Calculations on TiSHCl (space group R3m) (-0.8% biaxial strain in the (0001) plane) with DFT-LDA yield an average volume per atom of 13.6 Å3/atom.

Calculations on AgSe2O5 (space group C2/c) (-3% biaxial strain in the (001) plane) with optPBE-vdW yield an average volume per atom of 15.6 Å3/atom.

Calculations on Ba2O6PbTi (space group Fm-3m, No. 225) (+1% biaxial strain in the (001) plane) with DFT (PBEsol) yield an average volume per atom of 14.2 Å3/atom.

Calculations on B5Bi2P2Sb (space group R3m, No. 160) (-1.2% biaxial strain in the (11-20) plane) with PET-OMat-S (machine-learned potential) yield an average volume per atom of 16.3 Å3/atom.

With DFT (PBEsol), we obtain for Ba6Bi3N2 (space group I4/mmm, No. 139) an average volume per atom of 35.9 Å3/atom.

Calculations on BaTi2GaO6 (space group Cm) with DFT (PBEsol) yield an average volume per atom of 11.4 Å3/atom.

With DFT (PBEsol), we obtain for CaCuO2 (space group P21/m, No. 11) (at 2 GPa) an average volume per atom of 12.0 Å3/atom.

Calculations on La2Mn2O5 (space group Pbam, No. 55) with DFT (PBEsol) yield an average volume per atom of 12.1 Å3/atom.

With HSE12+SOC, we obtain for CoIrGeSi3 (space group R3m) an average volume per atom of 14.1 Å3/atom.

With MS-B86bl, we obtain for CuS2Sr (space group P4/mmm, No. 123) an average volume per atom of 22.5 Å3/atom.

With DFT (PBEsol), we obtain for PbRhF6 (space group R-3m) an average volume per atom of 13.2 Å3/atom.

With PET-MAD-S 1.6+D3(BJ) (machine-learned potential), we obtain for C10H8Cl2F2N2Pt (space group P-1) (at 0.5 GPa) an average volume per atom of 11.1 Å3/atom. Measurements on C10H8Cl2F2N2Pt (P-1) at ambient pressure find a volume of 11.95 Å³/atom (150 K, diffraction).

With DFT-LDA, we obtain for Ta3In2 (space group R-3m) (at 2 GPa) an average volume per atom of 18.2 Å3/atom.

Calculations on Li3Ni7 (space group C2/m, No. 12) with BEEF-vdW yield an average volume per atom of 11.2 Å3/atom.

Calculations on O49Zr27 (space group P3m1, No. 156) with DFT (PBEsol) (remark: doubtful: the cell isn't fully relaxed) yield an average volume per atom of 11.4 Å3/atom.

Calculations on FePt5 (space group C2/m) (-2% biaxial strain in the (100) plane) with DFT (PBEsol) yield an average volume per atom of 14.3 Å3/atom.

Calculations on AgB2CuS4 (space group I-4, No. 82) with HSE06 hybrid DFT yield an average volume per atom of 15.1 Å3/atom.

Calculations on C4SiTa2Zr4 (space group C2/m, No. 12) (at 4 GPa) with DFT (PBEsol) yield an average volume per atom of 14.0 Å3/atom.

Calculations on LaTaP2 (space group R-3m) with r2SCAN meta-GGA yield an average volume per atom of 20.5 Å3/atom.

Calculations on C3H12AlN (space group R3m) (+1.2% biaxial strain in the (11-20) plane) with rVV10 yield an average volume per atom of 9.1 Å3/atom.

Calculations on PtS2SnTe2 (space group P2/m, No. 10) (+2.4% biaxial strain in the (001) plane) with DFT-LDA yield an average volume per atom of 24.3 Å3/atom.

With SG4, we obtain for Cd2O4Sn (space group Fddd, No. 70) an average volume per atom of 14.5 Å3/atom. Measurements on Cd2O4Sn (Pbam) find a volume of 12.51 Å³/atom (diffraction).

Calculations on InLaNi2 (space group Pmma, No. 51) with r2SCAN meta-GGA yield an average volume per atom of 19.3 Å3/atom.

Calculations on Pd (space group Im-3m) with EAM (force field) yield an average volume per atom of 14.7 Å3/atom. In the lab, Pd (Fm-3m) shows a volume of 14.75 Å³/atom (diffraction).

Calculations on AlHg2RbTe4 (space group I222, No. 23) with DFT (PBEsol) yield an average volume per atom of 35.6 Å3/atom.

With SG4, we obtain for CsRbCu4Cl4I2 (space group Pm) an average volume per atom of 27.7 Å3/atom.

Calculations on MnGe (space group P6/mmm) with DFT-LDA yield an average volume per atom of 14.0 Å3/atom.

Calculations on Mn4CoAl5 (space group P4/mmm) (+1% biaxial strain in the (001) plane) with r2SCAN meta-GGA yield an average volume per atom of 13.1 Å3/atom.

With DFT (PBEsol), we obtain for Ca3N8NaTa4 (space group R-3m, No. 166) (+1.5% uniaxial strain along [11-20]) an average volume per atom of 11.9 Å3/atom.

With r2SCAN meta-GGA, we obtain for Rh2ScTe2Yb (space group P-4m2, No. 115) (-1% biaxial strain in the (001) plane) an average volume per atom of 21.3 Å3/atom.

With DFT (PBEsol), we obtain for Fe3CoSi4 (space group R3) an average volume per atom of 10.7 Å3/atom.

Calculations on BaRh2Sn (space group P63/mmc, No. 194) (-3% biaxial strain in the (10-10) plane) with HSE06 hybrid DFT yield an average volume per atom of 23.4 Å3/atom.